DFT results

Be4AlO4N in No. 1 | HSE06 | theoretical lowest direct bandgap: 7.00 eV
doubly ordered perovskite NaNdMnWO6 | HSE06 (remark: 4f levels left out) | theoretical lowest direct bandgap: 3.31 eV
chalcopyrite BeSiP2 | LAK | theoretical lowest direct bandgap: 1.92 eV
Fe3VS4 in No. 9 | HSE06 | theoretical lowest direct bandgap: 1.81 eV
Cs2KLi2I5 in No. 12 | HSE06 | theoretical lowest direct bandgap: 4.82 eV | theoretical fundamental gap including spin–orbit effects: 4.52 eV
wolframite-type scandium niobate in No. 13 | HSE06 | theoretical lowest direct bandgap: 5.17 eV | theoretical fundamental gap including spin–orbit effects: 5.13 eV; vs experimental value: optical gap = 4.8 eV (from a fit with excitons, not a Tauc plot, at room temperature, by diffuse reflectance, on a powder), band gap = 4.8 eV (monoclinic wolframite-type, powder, UV-vis diffuse reflectance)
CuGeO3 in Pnma | r2SCANh | theoretical lowest direct bandgap: 3.28 eV | mass per unit volume: 5.79 g cm⁻³; vs experimental value: CuGeO3 (dehydrated dioptase type, R-3): band gap = 3.47 eV (powder, 300 K, UV-VIS reflectance); CuGeO3 (Pmma): density = 5.11 g/cm³
ZnBe2Te3 in No. 9 | r2SCAN+rVV10 | theoretical lowest direct bandgap: 2.69 eV
HfTi2O6 in No. 60 | r2SCAN+rVV10 | theoretical lowest direct bandgap: 3.61 eV
Y2Zn2TaN5 in No. 8 | r2SCAN | theoretical lowest direct bandgap: 1.23 eV
CoTa2O7 in No. 1 | r2SCAN+U+rVV10 | theoretical lowest direct bandgap: 0.52 eV
ordered Cr2Se0.5S2.5 in No. 45 | HSE06 | theoretical lowest direct bandgap: 1.15 eV